Computed values

Compound & Symmetry & System & experiment & Method & Remark & Result \\
\hline
WMoSe4 & - & sheet, +1% biaxial strain in its plane & - & GFN1-xTB (tight binding) & - & hole mass (harmonic mean over directions) 0.948 m_e; energy relative to the unstrained cell 2.138 meV/atom; mean in-plane stress, positive in tension 1.047 N/m \\
ceria (CeO2) & Fm-3m & - & highest zone-centre phonon = 464 cm⁻¹ (cubic fluorite, ceramic, 300 K, Raman scattering) & PBE & without LO-TO splitting & top optical phonon 417 cm-1 \\
hexagonal close-packed Ag & - & - & - & PBE+rVV10L & - & density of states within about 0.2 eV of the Fermi level 0.278 states/eV per atom; mean Fermi velocity 13.44 10⁵ m/s \\
AlScN$_2$ & R$\bar{3}$m & +1% biaxial (10$\bar{1}$0) strain at constant perpendicular cell length & - & PBEsol & - & mean distance to the nearest neighbour 2.116 Å; shortest distance from N to its first shell of neighbours 2.088 Å; longest distance from N to its first shell of neighbours 2.205 Å \\
ZrHfS$_4$ & - & two-dimensional structure & - & LDA & - & electron affinity 5.48 eV \\
half-Heusler BiPdY & - & - & - & PET-MAD-S 1.6 (machine-learned potential) & - & bulk modulus 85 GPa \\
Hf$_2$LaNaO$_6$ & Fm$\bar{3}$m & - & - & PET-OMat-S (machine-learned potential) & - & volume 13.8 Å³/atom \\
Ni$_3$RuSi$_8$ & Cmmm & - & - & MACE-MPA-0 (machine-learned potential) & without LO-TO splitting & top optical phonon 355 cm-1 \\